Formula  Symmetry  System  Functional  Remark  Result  expt.
1T-PdSe2 (11-20)  -  film 3.8 angstroms in thickness  DFT-HSE06  -  calculated band-gap energy 0.0 eV  bulk PdSe2 (layered pentagonal, Pbca): band gap = 0.5 eV (optical transmission and reflection)
Sr3Ni3Ga4  R3m  -  DFT-HSE06  doubtful: the average over energy may be far from the value at the Fermi level itself, and can even change the other way  density of electronic states g(E) within roughly 0.4 eV on either side of the Fermi level 0.296 states/eV per atom  -
ordered In0.25Al0.75As0.375Sb0.625  R3m  Ge_Sb center (site 5 of 5), 1 in every 15 substituted  DFT-r2SCAN  -  cell parameter a 4.283 angstrom; unit-cell parameter c 84.61 angstrom; mean dopant-site bond length (CN = 4) 2.471 angstrom; volume change per atom -0.978 %  -
BaPtNiAl5  Imm2  (100) surface, 4.1 Å film  DFT-HSE06  -  WF 3.1 eV  -
Ta3MoN4  P2/m  -  MACE-MPA-0 (machine-learned potential)  -  average volume per atom 11 Å³/atom  -
BaMg2P2O8  P-3  -  DFT-PBEsol  -  bulk modulus K 72 GPa  -
SrPt2CuSi2  -  thin (10-10)-oriented layer, slab thickness of about 11 Å, indexed in the ordered cell, Pt atoms nearest the surface replaced with Ni  DFT-PBEsol  -  ⟨dNN⟩ 2.486 angstrom; thickness d from the bottommost to the topmost atom 9.479 angstrom; substituent–host NN distance in the slab 2.143 angstrom  -
Zr2Ag3 (110)  I4/mmm  film 7.1 angstroms in thickness  v2-sregTM  -  density of electronic states g(E) within roughly 0.2 eV on either side of the Fermi level 0.966 states/eV per atom  -